Crystal; Symmetry; System; Method; Volume per atom [Å3/atom]; measured
Al2SeS; R3m; -1.2% biaxial strain in the (0001) plane; PET-OMAD-S+D3(BJ) (machine-learned potential); 21.5; -
ordered W₀.₅Mo₀.₅; Pmm2; -1.2% [010] uniaxial strain; EAM (force field); 15.8; -
ordered YAl₂.₅In₀.₅; I4/mmm; -; PBE; 20.3; -
antimony(III) sulfide; R3̄m; -0.5% (0001) biaxial strain; PBE+D3(BJ); 23.5; unstrained Sb2S3 (Pnma): volume 24.30 Å³/atom (diffraction)
dicalcium nitride hydride; P6̄m2; 6 GPa; r2SCAN; 16.4; Ca2NH (Fd-3m) at ambient pressure: volume 16.28 Å³/atom (293 K, diffraction)
CoNiO2; R-3m; +2.4% biaxial strain in the (11-20) plane; rigid-ion Morse (force field); 9.7; -
VIrSi₂; Pmc2₁; -; PBEsol; 13.2; -
ZrTiCu2; P4mm; +1% biaxial strain in the (001) plane; EAM (force field); 15.4; -
PbSi₂S; Cm; 1.5 GPa; rev-vdW-DF2; 21.8; -
ordered Hf₀.₆Zr₀.₄N; Immm; -; r2SCAN; 11.7; -
VNbS₄; Cmmm; -; revPBE; 19.4; -
ordered Al₁.₅Ga₀.₅O₃; R32; -; PBEsol; 8.9; -
LiAgF₂; R3̄m; -; PBEsol; 10.8; -
anti-CdI2-type ditantalum carbide; -; 10 GPa; PET-MAD-S 1.6 (machine-learned potential); 13.3; Ta2C (P-3m1) at ambient pressure: volume 13.77 Å³/atom (293 K, diffraction)
Hf₂ZrO₆; P3̄m1; -; PBE; 11.0; -
TiSn₃S₈; Pm; +1.6% (001) biaxial strain; PBE+D3(BJ); 22.0; -